Calculated properties

Task: estimate the GGA-PBEsol result for CeNiC2 (space group Amm2).
Answer: lattice constant a 3.776 Å, lattice constant b 4.499 Å and lattice constant c 5.907 Å
As measured, it has a = 3.875, b = 4.548, c = 6.16 Å (orthorhombic CeNiC2-type, 300 K, Amm2 setting, powder XRD, on the paper's own axes).

Task: estimate the HSE06 hybrid DFT result for antimony telluroiodide (SbTeI) (space group C2/m).
Answer: lattice constant a 14.777 Å, lattice constant b 4.272 Å, lattice constant c 9.720 Å and cell angle β 131.27 degrees
In the lab, it shows a = 13.698, b = 4.229, c = 9.191 Å (monoclinic, single crystal, single-crystal XRD, on the paper's own axes).